Calculated properties

* C6H2Cl2O4 (space group P2_1/c), at 3 GPa: r2SCAN+D3(BJ) direction-averaged hole mass m_h (harmonic mean) 2.314 mₑ
* Ba6ZnAu (space group I4/mmm): PBEsol density of states N(E) averaged over approximately E_F ± 0.2 eV 1.171 states/eV per atom
* Mg2Au5P2 (space group P4/mmm): MS-B86bl calculated band gap 0.0 eV
* LuRuZn4 (space group F-43m): r2SCAN a-axis lattice constant 7.098 Å, D_calc 9.985 g/cm³, average nearest-neighbor distance 2.636 Å
* C10H8Br2F2N2Pd (space group P-1): r2SCAN+rVV10 (remark: doubtful) direction-averaged hole mass m_h (harmonic mean) 3.300 mₑ
* CdSnSTe (space group R3m): PET-OMat-S (machine-learned potential) atomic volume 27 A^3/atom
* CsMoSeO6 (space group P312): MACE-MPA-0 (machine-learned potential) Hill shear modulus 14.73 GPa, E_Hill 39.15 GPa, C11 101.0 GPa, C12 49.01 GPa, C13 13.17 GPa, C33 41.09 GPa
* UO3 (space group P2_12_12_1), +1.8% shear strain between [100] and [010]: SOGGA11-X calculated smallest valence-to-conduction band gap at the same k-point 6.234 eV [experimental value: unstrained UO3 (P21): band gap 2.17 eV (experimental value quoted from Idriss)]
* PtAu5 (space group P-62m): PBEsol D_calc 19.61 g/cm³, a-axis lattice constant 4.916 Å, lattice constant c 4.772 Å
* Mn4Ni5 (space group I4/mmm): PBEsol (remark: not the ground state) C13 156.9 GPa, C33 263.2 GPa, C44 138.9 GPa, highest spin moment of any atom 2.834 μ_B, Poisson's ratio from the Hill-averaged bulk and shear moduli 0.291, polycrystalline longitudinal elastic wave velocity v_l 6.168 km/s
* LiCuIn2Se2S2 (space group C2): r2SCAN+rVV10 m_e* 0.16 mₑ
* TiNb4 (space group I4/m), on the lattice of TiMo4: r2SCAN average nearest-neighbor distance 2.695 Å, mean bond length between the Nb site and its 8 nearest neighbours 2.722 Å
* In3Ga5Se5S3 (space group P3m1), -0.75% biaxial strain in the (0001) plane: r2SCAN+D3(BJ) direction-averaged hole mass m_h (harmonic mean) 0.409 mₑ, E_strained − E_unstrained 1.122 meV/atom, mean in-plane stress σ_∥ (positive = tensile) -0.887 GPa
* AlB2-type CrB2: TPSS density of states N(E) averaged over approximately E_F ± 0.2 eV 0.671 states/eV per atom, Fermi-surface average of v_F 3.113 10⁵ m/s, spin polarisation of the electronic states near the Fermi level 45.30 %, highest spin moment of any atom 1.399 μ_B [experimental value: ordered moment 0.5 μB (for Cr, in a cycloidal order, by neutron scattering, on a very thin sample)]
* Ta4Mo3 (space group C2/m): MACE-MPA-0 (machine-learned potential) B_0 268 GPa
* Na4SrCS (space group P-6m2): r2SCAN atomic volume 23 A^3/atom